Computed values

TlAgZrTe₃ in Cmc2₁ | HSE06 | calculated band gap: 0.87 eV
Li3SrAlTe4 in Pnma | r2SCAN | calculated band gap: 2.48 eV
Ca2SnGeTe4 in Cm | HSE06 | calculated band gap: 1.09 eV
RbNaTa2O6 in R3m | r2SCAN | calculated band gap: 2.85 eV
NaCuS in P-6m2 | HSE06 | calculated band gap: 1.37 eV
β-Li₃VO₄ | DD-r2SCANH | calculated band gap: 7.56 eV; vs experiment: optical gap = 3.87 eV (single crystal, UV-visible transmission edge)
K4Li3Be3(BF4)F12 in Cc | HSE06 | calculated band gap: 9.03 eV
Na₂TiMoO₆ in R3 | r2SCAN | calculated band gap: 2.50 eV